orthorhombic MgRhCuGa (#47) by DFT (r2SCAN) -> states at the Fermi level 0.45 per eV per atom
cubic Na3Cd4F12 (#204) by DFT (r2SCAN) -> unscreened plasma energy of free electrons 1.62 eV, lowest plasmon 1.08 eV, width of clear window above plasmon 0.33 eV, sunlight absorbed by an opaque piece 85 %, daylight through a 10 nm film 97 %, mean interband ε2 from 800 to 2500 nm 0.44
monoclinic CH2ClHgN5 (#14) by r²SCAN+rVV10 -> volume 12 Å³/atom; vs lab value: volume = 12.29 Å³/atom (296 K, diffraction)
Rb2Po (Fm-3m) by r²SCAN+rVV10 shifted to the HSE06 gap -> refractive index at long wavelengths 1.96, electronic permittivity 3.84, refractive index at 589 nm 2.17, onset of direct absorption at 1 per μm 2.38 eV, theoretical onset above band gap 0.19 eV, onset of direct absorption at 10 per μm 3.07 eV
tetragonal Y2Zn2Sn (#127) by DFT (r2SCAN) -> states at the Fermi level 0.31 per eV per atom
rhombohedral Ni3TiSb2(PO4)6 (#146) by r²SCAN+U -> elastic constant (C11) 177 GPa, elastic constant (C12) 69.8 GPa, elastic constant (C13) 64.0 GPa, elastic constant (C33) 159 GPa, elastic constant (C44) 40.0 GPa, elastic constant (C14) 7.4 GPa
monoclinic CrPaCl6 (#12) by r²SCAN+U+rVV10 shifted to the HSE06 gap -> refractive index at 589 nm (along b) 1.78, refractive index at 589 nm (at 54° from a) 1.85, refractive index at 589 nm (at 34° from c) 1.92
trigonal CaBiIrO6 (#163) by DFT (r2SCAN) -> energy of formation -1.4 eV/atom
monoclinic Cr(SO4)F (#15) by r²SCAN+U -> net moment 0.0 μB/atom
La4SiN2 (Cmcm) by DFT (r2SCAN) -> states at the Fermi level per eV per atom of its element (La 5d) 0.72, states at the Fermi level per eV per atom of its element (La 4f) 0.072, states at the Fermi level per eV per atom of its element (Si 3p) 0.14, states at the Fermi level per eV per atom of its element (N 2p) 0.070
orthorhombic BaAgZn3 (#42) by DFT (r2SCAN) -> nearest neighbours (Zn–Zn) 2.59 Å, nearest neighbours (Ag–Zn) 2.69 Å, nearest neighbours (Ba–Ag) 3.43 Å
monoclinic In2Te3 (#12) by r²SCAN+rVV10 -> electron mass (along b) 0.19 m_e, electron mass (at 2° from c) 0.36 m_e, electron mass (at 2° from the normal to the bc plane) 1.3 m_e; vs lab value: In2Te3 (α, cubic, F-43m): electron mass = 0.7 m_e